Calculated properties

When Zn₃MgO₄ (R3m, #160) is calculated with PBEsol, the cell length a is 3.229 Å, the c is 31.49 Å, the calculated density is 4.982 g/cc, the average nearest-neighbour interatomic distance is 1.971 Å and the minimum atomic pair distance r_min is 1.964 Å.
We ran PBEsol on antiperovskite InCo₃N and found that its cell length a is 3.791 Å, its calculated density is 9.313 g/cc, its average nearest-neighbour interatomic distance is 2.053 Å and its mean nearest-neighbour (NN) distance of cobalt for a coordination number of 2 is 1.896 Å. As measured, InCo3N (Pm-3m) has a = 3.854 Å (powder diffraction).
We ran PBEsol on Ge-site Bi in GeSi₄ (Cm, #8) (1-in-6 replacement) and found that its cell length a is 6.770 Å, its b-axis length is 19.42 Å, its c is 3.898 Å, its mean distance between the dopant and its 4 nearest neighbours is 2.660 Å and its ΔV_atom/V_atom is 1.891 %.
We ran r2SCAN on Se-site Br in cubic PdSe₂ (1-in-16 replacement) and found that its cell length a is 6.247 Å, its mean distance between the dopant and its 4 nearest neighbours is 2.777 Å and its ΔV_atom/V_atom is 0.450 %.
We ran r2SCAN on Ga-site Si in GaIrLi₂ (F4̄3m, #216) (1-in-8 replacement) and found that its cell length a is 5.922 Å, its mean distance between the dopant and its 8 nearest neighbours is 2.501 Å and its ΔV_atom/V_atom is -0.595 %.
We ran r2SCAN+D3(BJ) on Se-site P in WSSe (P3̄m1, #164) (1-in-8 replacement) and found that its cell length a is 3.239 Å, its c is 12.54 Å, its mean distance between the dopant and its 3 nearest neighbours is 2.415 Å and its ΔV_atom/V_atom is -1.292 %.
When S-site Br (site 2 of 2) in Pt₃S₂Se₄ (P3m1, #156) (1-in-8 replacement) is calculated with PBE+D3(BJ), the cell length a is 3.717 Å, the c is 14.49 Å, the mean distance between the dopant and its 3 nearest neighbours is 2.641 Å and the ΔV_atom/V_atom is 2.072 %.
When SnSi₄C₅ (R3m, #160) is calculated with PBEsol, the cell length a is 3.179 Å, the c is 39.09 Å, the calculated density is 4.237 g/cc, the average nearest-neighbour interatomic distance is 1.900 Å and the mean nearest-neighbour (NN) distance of tin for a coordination number of 4 is 2.087 Å.
We ran PBEsol on NbTi₄N₅ (C2/m, #12) and found that its cell length a is 9.968 Å, its b-axis length is 2.996 Å and its c is 7.352 Å.
We ran r2SCAN on Al-site Sn in AlSc₃N₄ (R3̄m, #166) (1-in-4 replacement) and found that its cell length a is 3.135 Å, its c is 30.71 Å, its mean distance between the dopant and its 6 nearest neighbours is 2.193 Å and its ΔV_atom/V_atom is 2.129 %.
When ZnMgSSe (P3m1, #156) is calculated with PBEsol, the cell length a is 3.972 Å and the c is 6.576 Å.
We ran r2SCAN on As substituting for Ge (next to 3 Ge and 1 Si) in Ge3Si (P2/m) (1 in 24) and found that its cell length a is 6.522 Å, its b-axis length is 3.953 Å, its c is 6.865 Å, its mean distance between the dopant and its 4 nearest neighbours is 2.473 Å and its ΔV_atom/V_atom is 0.391 %.
We ran PBE on Mg-site Cd (next to 3 Ge and 9 Mg) in Mg₅Ge (R32, #155) (1-in-20 replacement) and found that its cell length a is 5.459 Å, its c is 14.99 Å, its mean distance between the dopant and its 12 nearest neighbours is 3.149 Å and its ΔV_atom/V_atom is 0.194 %.
When TaScC₂ (R3̄m, #166) is calculated with PBEsol, the cell length a is 3.170 Å, the c is 15.77 Å, the calculated density is 9.074 g/cc, the average nearest-neighbour interatomic distance is 2.232 Å and the minimum atomic pair distance r_min is 2.210 Å.
When W-site Zr (site 2 of 3) in MoW₇ (P4̄m2, #115) (14.3% Zr-doped) is calculated with PBEsol, the cell length a is 5.108 Å, the c is 5.039 Å, the mean distance between the dopant and its 14 nearest neighbours is 2.958 Å and the ΔV_atom/V_atom is 3.171 %.
We ran PBE on Ni₃RuSi₈ (Cmmm, #65) and found that its cell length a is 7.814 Å, its b-axis length is 10.96 Å and its c is 3.880 Å.